- In2LaRbCl6 in #146: r2SCAN+rVV10 cell volume per atom 33 Å³/atom
- potassium hexafluororhodate(IV) in #164: DFT-r2SCAN cell volume per atom 14 Å³/atom
- Pa2GdO6 in #71: DFT-r2SCAN cell volume per atom 13 Å³/atom
- Pd3BaO4 in #223: DFT-r2SCAN cell volume per atom 13 Å³/atom
- Sn2ZnPbCl8 in #2: r2SCAN+rVV10 cell volume per atom 26 Å³/atom
- Ca6Pd3Au in P21/m: DFT-r2SCAN cell volume per atom 28 Å³/atom
- rhodium(III) fluoride in #36: DFT-r2SCAN cell volume per atom 13 Å³/atom; vs measured: RhF3 (R-3c): volume 11.64 Å³/atom (diffraction)
- Np2CdRb3O9 in #164: DFT-r2SCAN cell volume per atom 16 Å³/atom
- C15H18BrNO4S in #4: r2SCAN+rVV10 cell volume per atom 10 Å³/atom
- HgFr2Cl4 in #139: r2SCAN+rVV10 cell volume per atom 35 Å³/atom
- Al2CoMn in #139: DFT-r2SCAN cell volume per atom 13 Å³/atom
- C20H24BrNO3 in P1: r2SCAN+rVV10 cell volume per atom 9 Å³/atom
- Al4Pt2NiLa in #166: DFT-r2SCAN cell volume per atom 18 Å³/atom
- Tl2HfSnS5 in Cmc21: r2SCAN+rVV10 cell volume per atom 26 Å³/atom
- Zn7PdLa2 in #115: DFT-r2SCAN cell volume per atom 19 Å³/atom
- NpInBr4 in #15: r2SCAN+rVV10 cell volume per atom 36 Å³/atom